First-principles data

AgRbSe$_4$ (P2$_1$2$_1$2$_1$, #19), Br incorporated on the Se sublattice, 4a position with (x, y, z) = (0.19, 0.86, 0.1); DD-RSH-CAM; (+1/0) defect level above the top of the valence band 0.75 eV; (+1/0) defect level below the bottom of the conduction band 1.55 eV; (0/-1) defect level above the top of the valence band 1.17 eV; (0/-1) defect level below the bottom of the conduction band 1.13 eV
monoclinic HfO$_2$ (P2$_1$/c, #14), complex of S incorporated on the O sublattice and interstitial O; HSE06 (remark: S_O–O_i(+6) has rearranged away from the named sites; S_O–O_i(+6) may not be converged; S_O(+8) may not be converged); binding energy (positive means attraction) for Fermi level at the host's own trapped hole's level 1.12 eV
1T-ZrSe$_2$, interstitial Li, at the chemical potential limit most favorable to the defect; r2SCAN+rVV10 with HSE06 band edges; energy of formation for net charge +1 with the electron chemical potential at the VBM -0.99 eV; energy of formation for net charge 0 with the electron chemical potential at the VBM -0.04 eV
SbPO4 (P21/m), (001) surface, ending in Sb over 2 O; r2SCAN+rVV10; vertical relaxation of surface antimony (negative towards the centre of the slab) -0.04 Å
AgBi2InS5 (Cmc21), Sn on In's site; r2SCAN with HSE06 band edges; (+1/-1) defect level above the top of the valence band 1.08 eV; (+1/-1) defect level below the bottom of the conduction band 0.78 eV
Ba3Zr2S7 (I4/mmm), (001) surface, ending in S over Ba; r2SCAN+rVV10; energy of the lowest unoccupied surface state below the CBM 0.16 eV; half the trace of the surface stress tensor (tensile positive) 0.5 N/m
Cr$_4$InAuS$_8$ (F$\bar{4}$3m, #216), (311)-oriented surface, a half-occupied layer of S termination above Cr, 2 S, S, S and Au and, on the other side, a half-occupied layer of S termination above S, S and In; r2SCAN; mean E$_{surf}$ 0.81 J m-2; mean direction-averaged surface stress (tensile positive) 1.0 N/m
BeZnSe$_2$ (I$\bar{4}$2d, #122); r2SCAN with HSE06 band edges; p-type pinning energy E$_{pin}$(p) − E$_{VBM}$ -0.52 eV; depth of the n-type pinning level below E$_C$ 0.85 eV
titanite-type AlCaSiO$_4$F; r2SCAN; formation energy -3.44 eV per atom; vs experiment: formation enthalpy = -2733 kJ/mol (298.15 K, thermodynamic retrieval using the calorimetric entropy)
Hf$_2$La$_2$O$_7$ pyrochlore, interstitial Hf, at the chemical potential limit most favorable to the defect; r2SCAN with HSE06 band edges (remark: further charges may be stable); energy of formation for net charge -2 with the electron chemical potential at the VBM 14.58 eV
MoP$_2$O$_7$ (Pa$\bar{3}$, #205); r2SCAN+U; cell volume per atom 14.2 A^3/atom; vs experiment: volume = 12.53 Å³/atom (diffraction)
orthorhombic Ca$_2$Si (Pnma, #62), self-trapped electron polaron; r2SCAN (remark: no self-trapped carrier was found); self-trapping energy E$_{ST}$ 0.00 eV